## Y4GaAlN6 (C2/m, #12)
HSE06 results
theoretical smallest direct gap: 2.538 eV

## Cu2HPSe4 (P1)
SevenNet-0 (machine-learned potential) results
shear modulus (Hill average): 11.49 GPa
Young's modulus (Hill average): 30.62 GPa
Poisson's ratio (Hill average): 0.332
longitudinal speed of sound in a polycrystal: 3.046 km/s
transverse speed of sound in a polycrystal: 1.528 km/s
elastic Debye temperature: 187.9 K

## BaRhO6Br (P312, #149)
r2SCAN results
remark: doubtful: two programs disagree under PBEsol
mean electron mass: 2.02 electron masses

## Pb4GeS4Se (R3m, #160)
HSE06 results
theoretical band gap: 0.84 eV

## β-ZrSi, +2.25% strain along the [100] axis, no transverse cell relaxation
r2SCAN-L results
theoretical band gap: 0.00 eV
measured: unstrained ZrSi (B27, Pnma): band gap 0 eV (metallic, no gap)

## ZrIrCo (Imma), -0.5% biaxial strain in the (010) plane
PBEsol results
volume: 14.7 Å³ per atom

## Ca4O3 (R-3m, #166), P = 4 GPa
PBEsol results
theoretical band gap: 0.00 eV

## C28H12F4N4O2S2 (P-1, #2), P = 3 GPa
r2SCAN+D3(BJ)-ATM results
volume: 9.6 Å³ per atom
measured: C28H12F4N4O2S2 (P-1) at ambient pressure: volume 11.58 Å³/atom (298 K, diffraction)